Task: estimate the CAM-B3LYP result for Ba2BiO6Ta (C2/m).
Answer: theoretical band gap 6.45 eV
In the lab, Ba2BiO6Ta (R-3) shows a band gap of 3.2 eV (film, 40 nm, optical absorption).

Q: What does rSCAN give for CdPb3Se2Te2 (R-3m)?
A: The theoretical band gap is 0.80 eV.

Q: What does HLE17 give for Sn4Hg2S3Te3 (Pm) (at 4 GPa)?
A: The theoretical band gap is 0.85 eV.

Q: What does HSE06 give for Ce2Cl5O2 (Cmmm) (ε_biax = -2.25% in the (010) plane, all other strains zero)?
A: The theoretical band gap is 0.00 eV.

Task: estimate the PBEsol result for As2Au2K3Na (Pm).
Answer: theoretical band gap 0.75 eV

Task: estimate the GLLB-SC result for Bi2CaHfO6 (R3) (at 8 gigapascals).
Answer: theoretical band gap 5.29 eV

Task: estimate the HSE06 result for CmPd3 (Pm-3m) (+3% [110] uniaxial strain).
Answer: theoretical band gap 0.00 eV

Q: What does PBEsol give for Al6Co5Pd (Cmmm) (+1.5% [010] uniaxial strain)?
A: The theoretical band gap is 0.00 eV.

Task: estimate the HSE06 result for Ba3SiS (Imma).
Answer: theoretical band gap 0.78 eV

Q: What does PBEsol give for Sr2CoTaO6 (Fm-3m)?
A: The theoretical band gap is 0.76 eV.

Q: What does PBEsol give for AgNiI4 (C2) (+3% shear strain between [010] and [100])?
A: The theoretical band gap is 0.00 eV.

Q: What does r²SCAN give for Ag2InNi3 (C2) (at 20 gigapascals)?
A: The theoretical band gap is 0.00 eV.